First-principles data

Calculations on AgSbSe₂ (space group P3m1) with HSE06+D3(BJ) yield a theoretical band gap of 0.7 eV. Measurements on AgSbSe2 (Fm-3m) find a band gap of 0.58 eV (298 K).
With MS2, we obtain for MoW₃Te₈ (space group Pm) (+3% biaxial strain in the (001) plane) a density of states within about 0.4 eV of the Fermi level of 0.334 states/eV per atom.
Calculations on In₃GaN₄ (space group P3m1) with HSEsol yield a theoretical smallest direct gap of 0.788 eV.
With DFT (PBEsol), we obtain for Ba2LaAg3O6 (space group P4/mmm) a volume of 17 Å³ per atom.
With r2SCAN meta-GGA, we obtain for Mo₇Ta (space group C2/m) (at 4 GPa) a lattice constant a of 5.475 Å, a lattice constant b of 8.922 Å, a lattice constant c of 5.462 Å, a density of 11.26 g/cm³, a mean distance to the nearest neighbour of 2.719 Å and a shortest distance from Ta to its first shell of neighbours of 2.731 Å.
Calculations on AlFeLa₂O₆ (space group P4/mmm) with DFT (PBEsol) yield a density of states within about 0.2 eV of the Fermi level of 0.272 states/eV per atom, a spin polarisation near the Fermi level of -56.33 % and a largest spin moment on one atom of 2.101 μB.
Calculations on hexagonal BN (+1% uniaxial strain along [0001]) with HSE06 hybrid DFT yield a theoretical band gap of 4.9 eV. In experiments on unstrained BN (h-BN, P63/mmc), the band gap is 5.97 eV (approximate).
With rVV10, we obtain for NbBiPb₂O₆ (space group Pmm2) (remark: without LO-TO splitting) a highest zone-center phonon frequency of 776 cm⁻¹.
Calculations on Cr₅Ba₅O₁₄ (space group C2/m) with r2SCAN meta-GGA yield a largest spin moment on one atom of 2.760 μB. In experiments on Cr5Ba5O14 (5-layer polytype, P-3m1), the ordered moment is 1.4 μB (for Cr, 5 K, neutron powder diffraction).
With DFT-LDA, we obtain for MoW₂NbS₈ (space group P3m1) (at 4 GPa) (remark: doubtful) a density of states within about 0.4 eV of the Fermi level of 0.188 states/eV per atom.
Calculations on AlGa₂N₃ (space group Immm) (+0.5% uniaxial strain along [001]) with DFT (PBEsol) yield a hole mass (harmonic mean over directions) of 0.592 m_e, an energy relative to the unstrained cell of 0.231 meV/atom and a uniaxial stress, positive in tension of 2.104 GPa.
Calculations on Pd₃Pt₃Fe₂ (space group P4mm) with SevenNet-l3i5 (machine-learned potential) yield a formation energy of -0.2 eV per atom.
With DFT (PBEsol), we obtain for NiCo₃Si₈ (space group Cmmm) (+0.8% biaxial strain in the (001) plane) a volume of 13 Å³ per atom.
With MACE-MPA-0 (machine-learned potential), we obtain for VNbHf₂O₈ (space group Cmm2) a shear modulus (Hill average) of 83.95 GPa, a Young's modulus (Hill average) of 219.5 GPa, a Poisson's ratio (Hill average) of 0.308, a longitudinal speed of sound in a polycrystal of 6.534 km/s, a transverse speed of sound in a polycrystal of 3.445 km/s and an elastic Debye temperature of 496.7 K.
With DFT-LDA, we obtain for a sheet of Ga2TeSe (-1% uniaxial strain in its plane, at right angles to a shortest lattice vector) (remark: doubtful) an ionization potential of 5.6 eV.
With SevenNet-0 (machine-learned potential), we obtain for ScBiO₃ (space group R3c) a volume of 14 Å³ per atom. Experimentally, ScBiO3 (C2) has a volume of 13.73 Å³/atom (diffraction).
Calculations on NaFeO2 (space group C2/m) with DFT (PBEsol) yield a volume of 10 Å³ per atom. Experimentally, NaFeO2 (Pna21) has a volume of 13.60 Å³/atom (diffraction).
With DFT (PBEsol), we obtain for Mo₂GaLiO₈ (space group P-1) a volume of 13 Å³ per atom. Experiment gives Mo2GaLiO8 (P-1) a volume of 12.93 Å³/atom (293 K, diffraction).
Calculations on a 2D slab of GaS (-1.2% biaxial strain in its plane) with WC yield an energy relative to the unstrained cell of 2.551 meV/atom and a mean in-plane stress, positive in tension of -1.260 N/m.
With PBE+D3(BJ), we obtain for SnTi₂TaSe₈ (space group P2/m) (+1.12% shear strain between [100] and [010]) a theoretical band gap of 0.0 eV.
Calculations on SnGeS₂ (space group Cmc2₁) with DFT-LDA yield a volume of 22 Å³ per atom.
With r2SCAN meta-GGA, we obtain for FeHI (space group P63/mmc) (remark: not the ground state; doubtful: it includes the strain energy of another functional's geometry) a formation energy of 0.2 eV per atom.
Calculations on B₂NAs (space group P-4m2) (+1% biaxial strain in the (110) plane, other dimensions held) with HSE06 hybrid DFT yield a theoretical smallest direct gap of 0.923 eV.
Calculations on CsLi2CuO2 (space group I4/mmm) with AM05 yield a mean electron effective mass of 0.52 electron masses.